LiBiS₃ in R-3c, rhombohedral | DFT (PBEsol) | cell volume per atom 21.6 Å^3/atom
ScInN2 in P4/mmm | SevenNet-0 (machine-learned potential) | bulk modulus B0 185 GPa
GeSi₂C₂Sn in Cm, monoclinic, ε_[001] = -2%, uniaxial | PET-OMAD-S (machine-learned potential) | cell volume per atom 14.9 Å^3/atom
zinc-blende SnC | r2SCAN+rVV10 | energy per atom referenced to the P63mc structure 1.72 meV atom⁻¹
Ga₅AlN₆ in R3, rhombohedral, ε_[0001] = +1.6%, uniaxial | PBE+D3 | hole effective mass (harmonic mean over directions) 0.459 m_e
YLuO3 in P63/mmc, -2.4% uniaxial strain along [0001] | DFT (PBEsol) | elastic strain energy 4.782 meV atom⁻¹ | axial stress under uniaxial loading (tensile positive) -4.189 GPa
rock-salt MnTe in Fm-3m, cubic, keeping the CrTe lattice | PET-OMat-S (machine-learned potential) | VRH shear modulus G 22.40 GPa | isotropic Young's modulus in the Voigt–Reuss–Hill (VRH) scheme 59.74 GPa | elastic constant C11 115.2 GPa | elastic constant C12 32.13 GPa | elastic constant C44 14.42 GPa | Poisson's ratio (Hill) 0.334; vs experimental value: MnTe (F-43m): Young's modulus 34 GPa (film, nanoindentation on the)
ordered Cd₀.₃₇₅Zn₀.₆₂₅ in Pmm2, orthorhombic, under 3 GPa pressure | DFT (PBEsol) | cell parameter a 2.841 Å | cell length b 9.028 Å | cell length c 5.013 Å | ρ 8.577 g/cm³ | mean distance to the closest neighbouring atom 2.744 Å | distance from cadmium to the closest atom in its first coordination shell 2.766 Å
ordered FeSe₀.₅Te₀.₅ in P4mm, tetragonal | DFT (r2SCAN) | DOS near EF (about ±0.2 eV) 0.637 states/eV per atom | ⟨vF⟩ 3.536 10⁵ m/s | degree of spin polarisation around EF 34.20 % | highest spin magnetic moment among all atomic sites 2.534 μ_B
Nb2TiHfO8 in Pmmm | DFT (PBEsol) | ρ 6.463 g/cm³ | mean distance to the closest neighbouring atom 2.012 Å | cell parameter a 3.038 Å | cell length b 6.758 Å | cell length c 6.761 Å | average distance from the Hf site to its 6 nearest neighbors 2.053 Å
AlB₃P₄ in Imm2, orthorhombic | PBE+D4 (remark: doubtful: it includes the strain energy of another functional's geometry) | ΔHf 0.24 eV/atom
NaNdS₂ in R-3m, rhombohedral, under biaxial strain of -0.5% in the (0001) plane | DFT (PBE) | cell volume per atom 24.3 Å^3/atom
manganochromite (MnCr₂O₄) | hybrid DFT (HSE06) | total magnetic moment per atom 0.14 μB per atom; vs experimental value: saturation moment per atom 0.171 μB (spinel, net moment below Curie temperature, conical spiral structure)
GeSi₄C₄Sn in P3m1, trigonal, under biaxial strain of +2% in the (10-10) plane | DFT (r2SCAN) | cell volume per atom 13.6 Å^3/atom
ordered WS₁.₅Se₀.₅ in P3m1, trigonal | PET-OMAD-S (machine-learned potential) (remark: doubtful: it includes the strain energy of another functional's geometry) | ΔHf -0.54 eV/atom
TiNb₆N₇ in R-3m, rhombohedral | PET-OMat-S (machine-learned potential) (remark: without LO-TO splitting) | ω_max(Γ) 518 cm^-1
layered LiCoO₂ | DFT-LDA | elastic constant C33 239.4 GPa | elastic constant C44 67.37 GPa | Poisson's ratio (Hill) 0.263 | aggregate compressional wave velocity VP 7.524 km s⁻¹ | polycrystalline shear wave velocity 4.267 km s⁻¹ | θD^el 718.9 K; vs experimental value: Poisson's ratio 0.24 (pulse-echo ultrasound), longitudinal speed of sound 6.961 km/s (polycrystal, 95% dense, ultrasonic pulse-echo), transverse speed of sound 4.088 km/s (polycrystal, 95% dense, ultrasonic pulse-echo)
8H-ZnS, under biaxial strain of -0.5% in the (10-10) plane | DFT (PBEsol) | computed electronic band gap 2.12 eV; vs experimental value: unstrained ZnS (8H, P63mc): band gap 3.83 eV
MoS₂ in R-3m, rhombohedral | PBE+D3(BJ) | cell volume per atom 16.8 Å^3/atom; vs experimental value: MoS2 (R3m): volume 17.73 Å³/atom (diffraction)
Sn₂CGe in P3m1, trigonal | optB86b-vdW | cell volume per atom 21.7 Å^3/atom
Mg2NF in P-3m1 | DFT (PBE) (remark: doubtful: the gap is so narrow that the bands may be inverted) | effective mass of electrons 0.14 m_e
Sc₃Al₂InN₆ in C2/m, monoclinic | DFT (PBEsol) | ρ 5.082 g/cm³ | mean distance to the closest neighbouring atom 2.106 Å | cell parameter a 9.817 Å | cell length b 4.383 Å | cell length c 6.212 Å | lattice angle β of the conventional cell 108.6 degrees
ReTe₂ in Pa-3, cubic | DFT (r2SCAN) (remark: doubtful: it includes the strain energy of another functional's geometry) | ΔHf 0.19 eV/atom
rock-salt CaO | PBE+D3 | bulk modulus B0 110 GPa; vs experimental value: bulk modulus 112.5 GPa (rock salt, 298 K, adiabatic, from single-crystal elastic constants, ultrasonic pulse)